First-principles data

## Cu2PdSc8 in #12
HSE06 results
density of states within about 0.4 eV of the Fermi energy: 0.608 states/eV per atom

## ordered Li2RhAl0.25Ga0.75 in #215
LAK results
density of states within about 0.4 eV of the Fermi energy: 0.301 states/eV per atom
Li2RhGa–Li2RhAl mixing energy (F-43m endmembers as reference): -1.358 meV per atom

## Pd3RhCa4 in #123
PBEsol results
density of states within about 0.4 eV of the Fermi energy: 0.397 states/eV per atom

## half-Heusler SnPtMn
TM results
density of states within about 0.4 eV of the Fermi energy: 0.589 states/eV per atom
DOS spin polarization near E_F: -16.68 %
largest on-site spin moment: 3.785 μ_B
lab value: ordered moment 3.52 μB (cubic half-Heusler, for Mn, 2 K, powder neutron diffraction)

## CuBi4Te7 in P-3m1, Ti substituting for Bi (site 2 of 2), 1 in 12
rVV10 results
density of states within about 0.4 eV of the Fermi energy: 0.539 states/eV per atom

## Mg5Sr2Si3 in #35, K on the Sr site (KSr) (12-fold site), 1 out of 6
r²SCAN+SOC results
density of states within about 0.4 eV of the Fermi energy: 0.262 states/eV per atom

## fluorite-type PtAl2 in Fm-3m, Pd substituting for Al, 1 in 16
AM05 results
density of states within about 0.4 eV of the Fermi energy: 0.400 states/eV per atom

## In2Pd9Y in #123, neutral Pd on the In site (PdIn), supercell of 24 atoms
HSE06 results
density of states within about 0.4 eV of the Fermi energy: 0.549 states/eV per atom

## La2ScZrAs4 in P2/m, neutral La vacancy (site 1 of 2), 32-atom cell
PBEsol results
density of states within about 0.4 eV of the Fermi energy: 0.230 states/eV per atom

## ordered Sn0.5Si0.4Ge0.1 in #8
r2SCAN results
density of states within about 0.4 eV of the Fermi energy: 0.067 states/eV per atom
SnGe–SnSi mixing energy (Cm endmembers as reference): 7.174 meV per atom

## Sn3Si8C3 in #8
r2SCAN results
density of states within about 0.4 eV of the Fermi energy: 0.159 states/eV per atom

## AgTi7C8 in #69, closely spaced dopants
r2SCAN results
density of states within about 0.4 eV of the Fermi energy: 0.256 states/eV per atom
energy change ΔE on forming the pair from isolated defects: -0.090 eV

## ZrI2Cl in #38
rVV10 results
density of states within about 0.4 eV of the Fermi energy: 0.632 states/eV per atom
arithmetic mean of the Voigt and Reuss shear moduli: 6.63 GPa
E_Hill: 17.37 GPa
VRH Poisson's ratio: 0.310

## Ni8AgCu3Sn4 in P4/mmm, Ga substituting for Sn (next to 4 Ag, 2 Cu and 8 Ni), 1 in 8
SOGGA results
density of states within about 0.4 eV of the Fermi energy: 0.582 states/eV per atom

## ordered In0.75Ga0.25 in #221
HSE06 results
density of states within about 0.4 eV of the Fermi energy: 0.394 states/eV per atom

## Pd8Pt11IrSi10 in #5
AM05 results
density of states within about 0.4 eV of the Fermi energy: 0.379 states/eV per atom